Simulation summary

Calculations on a sheet of ScNbPS2 in R3m (1 layer) with GGA-PBE yield a density of states within about 0.2 eV of the Fermi level of 0.431 states/eV per atom. With GGA-PBEsol, we obtain for orthorhombic TlInBi2(100) in Pmma (9.7 Å slab) a theoretical band gap of 0.00 eV. Calculations on P substituting for Se in Janus SnSSe in P3m1 (under +0.75% of biaxial strain in the (0001) plane, 16.7% P) with HSE yield a theoretical gap between filled and empty levels of 0.304 eV and a largest spin moment on one atom of 0.255 μB. With GGA-PBE, we obtain for monoclinic CSi4(110) in C2/m (7.1 Å slab) a surface energy of 0.93 J/m². With GGA-PBE, we obtain for orthorhombic HFeSe2(100) in Pnma (6.0 Å slab) (remark: doubtful) a work function of 4.75 eV. Calculations on the (11-20) surface of GaAlAs2 in P3m1 (8.0 Å film) with GGA-PBEsol yield a surface energy of 0.66 J/m². Calculations on FeSi-type osmium monosilicide(001) (4.7 Å slab) with GGA-PBE yield a work function of 4.97 eV. Calculations on cubic Ti4Co7Ge6 in Im-3m with r²SCAN (remark: doubtful: the average over energy may be far from the value at the Fermi level itself, and can even change the other way) yield a density of states within about 0.4 eV of the Fermi level of 0.541 states/eV per atom. With LDA, we obtain for monoclinic Ge3Si in P2/m a theoretical gap between filled and empty levels of 0.015 eV. With SevenNet-l3i5 (machine-learned potential), we obtain for orthorhombic Fe3CoPdNi in Amm2 a lowest optical phonon at the zone centre (negative if imaginary) of 103.0 cm⁻¹. Calculations on S-site As (As_S) in 1T-lithium titanium disulfide in P-3m1 (12.5% As doping) with GGA-PBEsol yield a density of states within about 0.4 eV of the Fermi level of 0.418 states/eV per atom. With GGA-PBEsol, we obtain for Fe-site Mn (Mn_Fe) in orthorhombic iron diarsenide in Pnnm (1 out of 8) a net spin moment of the cell of 1 μB and a largest spin moment on one atom of 1.084 μB. With GGA-PBE, we obtain for hexagonal TaNbN2(11-20) in P-6m2 (8.9 Å slab) a surface energy of 2.97 J/m². With GFN1-xTB (tight binding), we obtain for a neutral Ge-on-Si antisite (Ge_Si) (site 4 of 4) in trigonal Ge2Si in P3m1 (48-atom supercell) a theoretical gap between filled and empty levels of 0.025 eV. Calculations on ScInGa2O6 in R3 with r²SCAN yield an energy of mixing from ScIn3O6 and ScGa3O6 in the R3 structure of 9.521 meV/atom. Calculations on LiBaPdH3 in P63/mmc with GGA-PBE yield a bulk modulus of 39 GPa. Calculations on a neutral Y self-interstitial (Y_i) in monoclinic yttrium niobate in P2_1 (24-atom supercell) with HSE yield a theoretical widest gap near the Fermi level of 2.166 eV, a theoretical gap between filled and empty levels of 0.502 eV, a net spin moment of the cell of 1 μB and a largest spin moment on one atom of 0.682 μB. When undoped YNbO4 (C2/c) is measured, the band gap is 4.1 eV (powder, absorption edge and luminescence excitation). With r²SCAN, we obtain for tetragonal aluminum in I4/mmm a theoretical band gap of 0.00 eV. Experiment gives Al (Fm-3m) a band gap of 0 eV (a metal, no gap). With GGA-PBEsol, we obtain for Sn substituting for In in InAl2P2As in P3m1 (1 in 4) a lattice constant a of 4.010 Å, a lattice constant c of 9.870 Å, a mean distance from the doped site to its 4 nearest neighbours of 2.555 Å and a change in volume per atom of 0.255 %. Calculations on trigonal K2PtC2(11-20) in P-3m1 (5.1 Å slab) with HSE06@PBE yield a theoretical band gap of 1.38 eV. Calculations on monoclinic Sc2AlInN4(010) in Cm (4.7 Å slab) with r2SCAN+D3(BJ)-ATM yield an electron affinity of 3.09 eV. With PBEsol+D3, we obtain for Al4PBi2Sb in I-42m a hole mass (harmonic mean over directions) of 0.120 m_e. Calculations on a neutral In vacancy (V_In) (6-fold site) in trigonal Ni2In3 in P-3m1 (In-rich limit, 30-atom supercell) with PET-OMAD-S (machine-learned potential) yield a formation energy of 1.98 eV. Calculations on a neutral As-on-In antisite in InAs in P3m1 (36-atom cell) with LDA (remark: doubtful) yield a net spin moment of the cell of 0.224 μB and a largest spin moment on one atom of 0.038 μB.